Compound & Symmetry & Case & Method & Remark & net magnetization [Bohr magnetons per atom] & experimental value \\
\hline
CoPt6Fe5 & Cmmm & - & DFT (r2SCAN) & - & 1.66 & - \\
Hf2 Mn1 Pt9 & P4/mmm & - & AM05 & - & 0.37 & - \\
CaMgCo4 & F-43m & -0.75% uniaxial strain along [001] & r2SCAN+rVV10 & - & 0.98 & - \\
Ir1 Na4 S4 & C2/m & - & TASK & not the ground state & 0.33 & - \\
Sr2FeAsO6 & I4/m & spins ferromagnetic & HLE17 & - & 0.50 & - \\
Cr4 Se8 Zr1 & P-3m1 & - & DFT (r2SCAN) & - & 0.89 & - \\
hcp Ni & P63/mmc & -1.5% uniaxial strain along [0001] & r2SCAN-L & - & 0.66 & unstrained Ni (Fm-3m): saturation moment per atom 0.605 μB (0 K, absolute saturation) \\
Eu1 Ge1 Li2 S4 & I-42m & (100)-plane biaxial strain: +0.75% & M05-2X & - & 0.88 & - \\
Au1 Fe1 Pd4 & Pmmm & UUDD spin arrangement & mBEEF & - & 0.00 & - \\
Bi2 U1 & Pnma & - & v2-sregTM & - & 0.77 & - \\
F6 Ir1 Rb1 & R-3m & - & DFT (LDA) & - & 0.25 & - \\
KMnF3 & I4/mcm & +3% uniaxial strain along [001] & DFT (LDA) & not the ground state & 1.00 & - \\
Ba2 Co1 O2 S2 Zn1 & P3m1 & (0001)-plane biaxial strain: +3.6% & LDA+U & - & 0.38 & - \\
Ca2 Fe1 Hf1 O6 & Fm-3m & at the lattice parameters of Ba2HfFeO6 & DFT (LDA) & - & 0.20 & - \\
Se8 Si1 V4 & F-43m & - & MS-B86bl & - & 0.60 & - \\
Mn1 Rb1 Sb1 & P4/nmm & - & vdW-DF-C09 & - & 0.00 & - \\
Co4 Ga3 Pb1 & P4/mmm & at the lattice parameters of Co4Ga3Ge & DFT-PBEsol & - & 0.09 & - \\
Co1 Pt3 & Pm-3m & UUDD spin arrangement & DFT (LDA) & - & 0.00 & Co0.25Pt0.75 (Pm-3m): saturation moment per atom 0.61 μB \\
Cu3 Ni4 & I4/mmm & at the lattice parameters of Zn4Cu3 & hybrid DFT (HSE06) & doubtful: it relaxed to a cell whose proportions differ from the given one's by over 8% & 0.50 & - \\
Ba1 F6 Na1 V1 & P312 & (0001)-plane biaxial strain: -0.5% & DFT-PBEsol & - & 0.22 & - \\
CoAl2SO8 & Cmmm & -1.6% biaxial strain in the (001) plane & DFT (r2SCAN) & - & 0.08 & - \\
Al1 Fe1 Sn1 & I4mm & - & PBEsol+SOC & - & 0.33 & - \\
Al1 Ni3 U2 & P63/mmc & +2.4% strain along the [11-20] axis, no transverse cell relaxation & DFT-PBEsol & - & 0.41 & - \\
Mo1 Re1 S4 & P-6m2 & pressure: 1 GPa & HLE17 & - & 0.15 & - \\